Computed values

When F6 Ga1 Li1 Ni1 [P-31c, no. 163] is calculated with PBE+U, the volume is 10.8 Å³ per atom.

Measurements on BN (F-43m) find a volume of 5.91 Å³/atom (diffraction). When BN [P-6m2] is calculated with optB88-vdW, the volume is 8.9 Å³ per atom.

We ran PET-OMAD-S (machine-learned potential) on C1 N1 Nb1 Zr1 [P4/mmm, no. 123] and found that its volume is 11.4 Å³ per atom.

We ran DFT (PBE) on Li2MnV3O8 [R3m] (-0.5% uniaxial strain along [0001]) and found that its volume is 10.2 Å³ per atom.